| Formula | Space group | System | measured | Theory | Remark | Result |
|---|---|---|---|---|---|---|
| wurtzite AlN with Ca on 4.17% of the cation sites and V on 2.08% of the cation sites | - | stress-free, one quasi-random Al45Ca2VN48 cell | - | r2SCAN+rVV10 | not checked against measurements | lattice constant a 3.134 Å; lattice constant c 5.000 Å |
| vacancy-compensated Y-doped Pca2₁ ZrO2, Y on 12.5% of cation sites and vacancies on 3.12% of O sites | - | σ = 0, single SQS configuration, Zr28Y4O62 | - | PBEsol | a more distorted form of the stress-free polar phase is lower | lattice constant a 5.268 Å; lattice constant b 5.090 Å; lattice constant c 5.139 Å |
| cubic zinc-blende GaN with 25% of the cations substituted by Ca and 25% by Si | - | σ = 0, single SQS configuration, Ga24Ca12Si12N48 | - | LDA | not checked against measurements | lattice constant a 4.544 Å |
| wurtzite-type Al0.75Sc0.25N containing Hf at 6.25% of cation sites and charge-balancing cation vacancies at 2.08% of cation sites | - | (0001) growth plane, -2% biaxial strain, disorder represented by a single quasi-random Al32Sc12Hf3N48 supercell | - | LDA | not checked against measurements | lattice constant a 3.193 Å; lattice constant c 4.975 Å |
| Sc-doped wurtzite GaN with Sc on 25% of cation sites | - | (0001) growth plane, +2% biaxial strain, disorder represented by a single quasi-random Ga36Sc12N48 supercell | - | PBEsol | not checked against measurements | lattice constant a 3.334 Å; lattice constant c 5.100 Å |
| polar orthorhombic (Pca21) HfO2 with Sc on 12.5% of the cation sites and Nb on 12.5% of the cation sites | - | stress-free, one quasi-random Hf24Sc4Nb4O64 cell | - | PBEsol | not checked against measurements | lattice constant a 5.213 Å; lattice constant b 4.991 Å; lattice constant c 5.024 Å |
| PdSn3 | Cmce | b < c < a | a = 17.147, b = 6.458, c = 6.488 Å (diffraction, on the paper's own axes) | r²SCAN | - | lattice constant a 17.358 Å; lattice constant b 6.490 Å; lattice constant c 6.527 Å |
| polar orthorhombic (Pca21) ZrO2 with Sc on 6.25% of the cation sites and compensating vacancies on 1.56% of the O sites | - | (001) film at -1% biaxial strain, one quasi-random Zr30Sc2O63 cell | - | r2SCAN+rVV10 | not checked against measurements | lattice constant a 5.208 Å; lattice constant b 5.009 Å; lattice constant c 5.127 Å |